Calculated properties

Compound & Symmetry & Method & Remark & V/N [Å³ per atom] & lab value \\
\hline
Al$_{2}$CoNi & P4/mmm, #123 & DFT (r2SCAN) & doubtful & 11.7 & - \\
3R-NbS2 & R3m & PBE+D3(BJ) & - & 18.5 & - \\
ThCu2Si2 & P4/nmm & DFT-PBEsol & - & 16.2 & - \\
Lu2PBi & R-3m & MACE-MPA-0 (machine-learned potential) & - & 24.9 & - \\
Ga$_{3}$In$_{3}$S$_{2}$Se$_{4}$ & Cm, #8 & SevenNet-l3i5+D3(BJ) (machine-learned potential) & - & 26.2 & - \\
CdS$_{2}$SeZn$_{2}$ & I-4m2, #119 & DFT-PBEsol & - & 22.0 & - \\
NaO$_{3}$ & I4/mcm, #140 & DFT-PBE & - & 12.8 & NaO3 (Imm2): volume = 13.33 Å³/atom (diffraction) \\
HfTiO4 & I41/a & DFT-PBEsol & - & 10.5 & - \\
PbFCl-type ClFSr & - & SevenNet-l3i5+D3(BJ) (machine-learned potential) & - & 19.8 & volume = 19.74 Å³/atom (diffraction) \\
NbO$_{8}$Sc$_{2}$Ta & Cmmm, #65 & MACE-MPA-0 (machine-learned potential) & - & 12.2 & - \\
CoNi2Si6 & Immm & DFT (r2SCAN) & - & 12.7 & - \\
Al$_{2}$GaInO$_{6}$ & Cm, #8 & DFT (LDA) & - & 10.6 & - \\
BiClSe & Pnma, #62 & PET-OMat-S (machine-learned potential) & - & 34.5 & - \\
AlGaInN$_{3}$ & C2/m, #12 & MACE-MPA-0 (machine-learned potential) & - & 10.4 & - \\
B$_{4}$CoLu$_{2}$Ru$_{5}$ & Cmmm, #65 & MACE-MPA-0 (machine-learned potential) & - & 12.8 & - \\
matlockite (PbFCl) & P4/nmm & DFT-PBE & - & 21.2 & volume = 20.40 Å³/atom (diffraction) \\
InAlO3 & R32 & DFT-PBE & - & 10.9 & - \\
Bi2PCl2I & Pmn21 & SevenNet-l3i5+D3(BJ) (machine-learned potential) & - & 30.7 & - \\
Al$_{3}$N$_{4}$Y & P3m1, #156 & MACE-MPA-0 (machine-learned potential) & - & 12.4 & - \\
TiNiSi2 & Pmn21 & DFT-PBE & - & 13.1 & - \\
Ba$_{2}$Hf$_{3}$O$_{12}$Sr$_{2}$Zr & P4mm, #99 & MACE-MPA-0+D3(BJ) (machine-learned potential) & - & 14.4 & - \\
Ca$_{2}$F$_{6}$Sr & C2/m, #12 & DFT (LDA) & - & 13.4 & - \\
GeSb$_{2}$Te$_{4}$ & R3m, #160 & DFT (LDA) & - & 30.0 & - \\
Cl$_{9}$Cs$_{3}$P$_{2}$ & P-3m1, #164 & SevenNet-0 (machine-learned potential) & - & 36.1 & - \\
BaTiS2O & P4/mmm & BLYP & - & 20.6 & - \\
PtS & P42/mmc & PET-OMat-S (machine-learned potential) & - & 19.0 & volume = 18.36 Å³/atom (diffraction) \\
AlAs$_{2}$Ga & Cm, #8 & DFT (LDA) & - & 22.3 & - \\
Cs$_{2}$NiO$_{2}$ & I4/mmm, #139 & DFT-PBEsol & - & 25.4 & - \\
SrHfO3 & P4/mbm & DFT-PBE & - & 13.9 & - \\
half-Heusler CoSbTi & - & DFT-PBEsol & - & 16.4 & - \\
AgMg3 & P63/mmc & SevenNet-l3i5 (machine-learned potential) & - & 20.4 & - \\
BiMn$_{2}$Sb & P-6m2, #187 & DFT-PBE & - & 21.7 & - \\